DFT results

Within r2SCAN meta-GGA, the (11-20) surface of Ni2AgCuAl6 (P3m1) (4.1 Å film) is found to have an electron work function of 4.64 eV.
Within DFT (PBEsol), Hf₆InPb (No. 187) is found to have a cell volume per atom of 21.2 Å³ per atom.
Sr₂TeSeV₄O₁₆ (No. 12) was studied in r2SCAN+rVV10, where its CBM effective mass equals 1.15 m0.
Ge at the Si position in chalcopyrite MgSiAs₂ (No. 122) (substitution level 1/16) was studied in DFT-LDA, where its theoretical largest spacing between adjacent energy levels near the Fermi level equals 1.366 eV and its theoretical energy separation between the highest filled and lowest empty states equals 1.366 eV. Experiment gives undoped MgSiAs2 (I-42d) an optical gap of 1.83 eV (at an unstated temperature).